DFT results

When Th3P4-type Zr<sub>3</sub>N<sub>4</sub> (geometry optimized with r2SCAN) is calculated with LAK, the theoretical smallest direct gap is 1.18 eV. Experiment gives Zr3N4 (I-43d) a band gap of 1.6 eV (cubic (c-Zr3N4)).
When tetragonal GdC<sub>2</sub> is calculated with vdW-DF-cx, the Gd spin magnetic moment m<sub>s</sub> is 6.82 μB.
When TmPt<sub>2</sub> [Fd-3m, #227] is calculated with SCAN, the atomic volume is 17.7 Å^3/atom. Measurements on it find a volume of 17.97 Å³/atom (diffraction).
We ran HSEsol on MnSiO3 [P21/c] and found that its Mn spin magnetic moment m<sub>s</sub> is 4.21 μB.
We ran r2SCAN+D3 on Ga4SnSe7 [Pc] (remark: D3 may have made this false) and found that its heat of formation is -0.67 eV atom⁻¹.
When kyawthuite (BiSbO<sub>4</sub>) is calculated with r2SCAN (remark: the highest polar mode's), the zone-centre transverse optical phonon frequency is 702 cm^-1.
When orthorhombic perovskite NaMnF<sub>3</sub> is calculated with vdW-DF3-opt2, the bulk modulus B is 65 GPa.
When ε-TeI<sub>4</sub> is calculated with HSEsol, the heat of formation is -0.11 eV atom⁻¹. Measurements on TeI4 (phase not stated) find a formation enthalpy of -35.9 kJ/mol (298.15 K, heat of solution).
When calcite-type MgCO<sub>3</sub> is calculated with revTPSS, the atomic volume is 9.4 Å^3/atom. When it is measured, the volume is 9.30 Å³/atom (diffraction).
We ran RPBE on cubic RbBH<sub>4</sub> [F-43m, #216] and found that its orientation-averaged shear modulus G is 5.48 GPa, its orientation-averaged Young's modulus is 13.7 GPa, its Poisson's ratio (polycrystalline average) is 0.245, its c<sub>11</sub> is 17.5 GPa, its c<sub>12</sub> is 4.7 GPa and its c<sub>13</sub> is 4.7 GPa.
When β-CdP<sub>2</sub> [P4<sub>3</sub>2<sub>1</sub>2, #96] is calculated with r2SCAN, the high-frequency dielectric constant is 8.91. Measurements on CdP2 (tetragonal) find an electronic permittivity of 8.1 (single crystal, in the basal plane, 300 K, infrared reflectivity oscillator fit).
We ran AM05 on alpha-Ta<sub>5</sub>Si<sub>3</sub> [I4/mcm, #140] and found that its heat of formation is -0.70 eV atom⁻¹. Experimentally, it has a formation enthalpy of -335 kJ/mol (298 K).
We ran vdW-DF2 on haydeeite (Cu<sub>3</sub>Mg(OH)<sub>6</sub>Cl<sub>2</sub>) and found that its longitudinal sound velocity is 4.84 km s⁻¹, its shear wave velocity is 2.71 km s⁻¹ and its T<sub>D</sub> is 388 K.
We ran PBE on UAl<sub>3</sub> [Pm-3m, #221] (remark: in its own antiferromagnetic order) and found that its total magnetic moment per atom is 0.00 μ_B/atom.
When Sc5Si3 [P63/mcm] is calculated with vdW-DF2, the lattice constant a is 7.972 Å and the cell parameter along the c axis is 5.932 Å. Experimentally, it has a = 7.861, c = 5.812 Å (Mn5Si3 type).
When 2H-MoSe<sub>2</sub> [P6<sub>3</sub>/mmc, #194] is calculated with r2SCAN0, the bulk modulus B is 37 GPa. In experiments on it, the bulk modulus is 45.7 GPa.
When Ca<sub>2</sub>AlTaO<sub>6</sub> [P2<sub>1</sub>/c, #14] is calculated with PBE+D3 (remark: of the electrons alone, at long wavelengths), the refractive index is 2.07 and the birefringence Δn is 0.0171.
We ran vdW-DF2 on LaPd2As2 [I4/mmm] and found that its lattice constant a is 4.534 Å and its cell parameter along the c axis is 10.786 Å.
When gray As [R-3m] is calculated with revTPSS, the c<sub>33</sub> is 38.1 GPa, the c<sub>44</sub> is 48.6 GPa and the c<sub>66</sub> is 44.8 GPa. In the lab, it shows a C33 of 59.1 GPa (α-As), a C44 of 22.5 GPa (single crystal, ultrasonic pulse echo) and a C66 of 50 GPa (single crystal, ultrasonic pulse echo).
When tetragonal scheelite BiVO<sub>4</sub> is calculated with vdW-DF-cx, the theoretical smallest direct gap is 2.18 eV.
We ran r2SCAN+rVV10 on Pb<sub>2</sub>(VO)<sub>3</sub>(SeO<sub>3</sub>)<sub>5</sub> [Pnma, #62] and found that its heat of formation is -1.53 eV atom⁻¹.
When alpha-MnMoO<sub>4</sub> is calculated with HSE06, the theoretical smallest direct gap is 3.81 eV.
When Rh2O3 [R-3c] is calculated with vdW-DF3-opt2, the atomic volume is 10.6 Å^3/atom.
When beta-LiAl [Fd-3m, #227] is calculated with vdW-DF3-opt2, the heat of formation is -0.20 eV atom⁻¹. When LiAl (Fd-3m) is measured, the formation enthalpy is -48.1 kJ/mol (298 K).